Formula & Space group & Case & Method & Remark & Result & observed \\
\hline
ordered Ge$_{0.25}$Si$_{0.75}$ & P$\bar{4}$m2 & 1.5 GPa & PBEsol & - & change in volume -1.631 % & - \\
ordered WS$_{0.75}$Se$_{1.25}$ & P3m1 & (0001) plane strained biaxially by -1.2% & PET-OMAD-S+D3(BJ) (machine-learned potential) & - & volume 17.6 Å³ per atom & - \\
Cd$_3$HgS$_4$Sn$_4$ & Cm & -1% strain applied along the [001] axis & HSE06 & - & calculated band gap 0.00 eV & - \\
beta-BW & Cmcm & - & HSE06 & - & lowest optical phonon at the zone centre (negative if imaginary) 159.6 cm⁻¹ & - \\
Cd$_2$MgS$_2$Se & I$\bar{4}$m2 & - & r²SCAN & without LO-TO splitting & highest zone-center phonon 337 cm⁻¹ & - \\
Mg2ZnO3 & Cmcm & - & AM05 & doubtful: it includes the strain energy of another functional's geometry & formation energy -2.30 eV per atom & - \\
VW2TiSi8 & P4/mmm & - & PBEsol & - & lowest optical phonon at the zone centre (negative if imaginary) 89.12 cm⁻¹; resistivity from phonons at 300 K (in the basal plane) 14.86 μΩ cm; resistivity from phonons at 300 K (along c) 39.07 μΩ cm; electron-phonon coupling constant λ 0.246; electrons' mean free path at 300 K 10.79 nm & - \\
SiZn$_2$Zr & P4/mmm & at the lattice parameters of TiZn$_2$Si & r²SCAN & - & resistivity from phonons at 300 K (in the basal plane) 5.429 μΩ cm; resistivity from phonons at 300 K (along c) 9.001 μΩ cm; electron-phonon coupling constant λ 0.202; electrons' mean free path at 300 K 22.36 nm & - \\
Ba$_4$Ge$_4$Mg$_3$Zn & I$\bar{4}$2m & - & PBEsol & - & density of states within about 0.4 eV of the Fermi level 0.195 states/eV per atom; shear modulus (Hill average) 24.26 GPa; Young's modulus (Hill average) 59.32 GPa; highest zone-centre vibration of the computed cell 263.3 cm⁻¹; energy of mixing from BaMgGe and BaZnGe in the P4/nmm structure 8.653 meV/atom; Poisson's ratio (Hill average) 0.223 & - \\
Pb$_2$Se$_5$Sn$_4$Te & C2 & - & PET-OMAD-S (machine-learned potential) & - & formation energy -0.44 eV per atom & - \\
HfSiO4 & I41/amd & +4.5% shear strain between [110] and [001] & RS-DDH & - & calculated smallest direct gap 8.371 eV & - \\
Al$_3$AsPSb & Cm & - & B3LYP & - & calculated band gap 2.18 eV & - \\
AlIn$_2$PSb$_2$ & I$\bar{4}$m2 & - & r²SCAN & - & formation energy -0.26 eV per atom & - \\
As$_4$Mg$_2$SiSn & I$\bar{4}$ & - & r²SCAN & - & calculated band gap 1.56 eV & - \\
Cu$_2$GeS$_3$ & Imm2 & - & HSEsol & doubtful & calculated band gap 0.76 eV & Cu2GeS3 (Cc): band gap 1.59 eV (exciton photoluminescence) \\
Ca$_3$MgO$_4$ & Cmmm & -0.8% strain applied along the [001] axis & r²SCAN & - & lattice constant a 6.612 Å; lattice constant b 9.350 Å; lattice constant c 3.275 Å; density 3.420 g/cm³; mean distance to the nearest neighbour 2.297 Å; shortest distance from Ca to its first shell of neighbours 2.328 Å & - \\